Simulation summary

Formula & Space group & System & Functional & Volume [Å3/atom] & experiment \\
\hline
triclinic HgCu₂Cl₃I & P1 & - & GFN1-xTB (tight binding) & 27 & - \\
orthorhombic Pd₃NbTa & Cmcm & - & r2SCAN & 16 & - \\
orthorhombic Ga₃Au₆Nb₂Ta & Cmmm & - & r2SCAN & 17 & - \\
hexagonal PtLaSb & P6₃/mmc & - & mBEEF & 25 & - \\
Sc6Pd4AlIn & I4/mmm & - & r2SCAN & 19 & - \\
NaN3 & R-3m & - & LDA & 13 & - \\
SiSe2 & I-42d & - & PBEsol+D3(BJ) & 24 & SiSe2 (Ibam): volume 28.28 Å³/atom (diffraction) \\
monoclinic NbSe₂Br₂ & C2/m & - & r²SCAN+D3(BJ)-ATM+SOC & 26 & volume 25.58 Å³/atom (293 K, diffraction) \\
orthorhombic ordered ZrSe₀.₅S₀.₅ & Imma & - & r2SCAN & 19 & - \\
rhombohedral ordered ZnGa₀.₅Al₁.₅O₄ & R3̄m & under biaxial strain of +2.4% in the (0001) plane & r2SCAN & 10 & - \\
rhombohedral WTa₄ & R3̄m & -3% [112̄0] uniaxial strain & r²SCAN+SOC & 17 & - \\
tetragonal SnIn₂Ag & P4mm & - & PBEsol & 23 & - \\
cubic strontium aluminum niobate & Fm3̄m & - & MACE-MPA-0+D3(BJ) (machine-learned potential) & 12 & - \\
tetragonal magnesium germanium arsenide & I4̄2d & at p = 4.5 GPa & r2SCAN & 23 & - \\
YScAu2Ga2 & P-3m1 & - & PET-OMAD-S (machine-learned potential) & 19 & - \\
PtRhB2 & I-4m2 & at 1.5 GPa & r²SCAN+D3(BJ)+SOC & 13 & - \\
SnGe7 & P-4m2 & - & HSE06 & 24 & - \\
orthorhombic InAgSr & Imm2 & - & r²SCAN+SOC & 27 & - \\
monoclinic Ga₂BN₂Sb & Cm & - & PBEsol & 15 & - \\
ScZrRu2 & I4/mmm & - & PBEsol & 16 & - \\
tetragonal ordered Rb₂S₀.₅Se₀.₅ & P4/mmm & under biaxial strain of -0.5% in the (001) plane & HSE06 & 41 & - \\
cubic Sn₃C₅ & P4̄3m & - & LDA & 12 & - \\
orthorhombic nitrous oxide & Pnma & at p = 4 GPa & r²SCAN+D3(BJ) & 12 & - \\
hexagonal AlNbZrC & P6̄m2 & - & PBEsol & 15 & - \\
trigonal ordered ZnS₀.₅Te₀.₅ & P3m1 & - & PET-OMat-S (machine-learned potential) & 25 & - \\
tetragonal Au₂Mg₂Ba & I4/mmm & - & r2SCAN & 25 & - \\
orthorhombic Co₂Fe₃Zr & Imm2 & - & r2SCAN & 13 & - \\
orthorhombic ordered GaAs₀.₂₅Sb₀.₇₅ & Pmm2 & - & rMS-RPBEl & 28 & - \\
rhombohedral MoNiO₃ & R3̄ & under biaxial strain of +1% in the (0001) plane & r²SCAN+rVV10 & 10 & - \\
orthorhombic InBiS₃ & Cmc2₁ & - & HSE06+D3(BJ) & 26 & - \\
tetragonal Co₈Pd & I4/mmm & under biaxial strain of +3% in the (001) plane & MEAM (force field) & 12 & - \\
K2TlInCl8 & I-4 & at 3 GPa & r2SCAN & 27 & - \\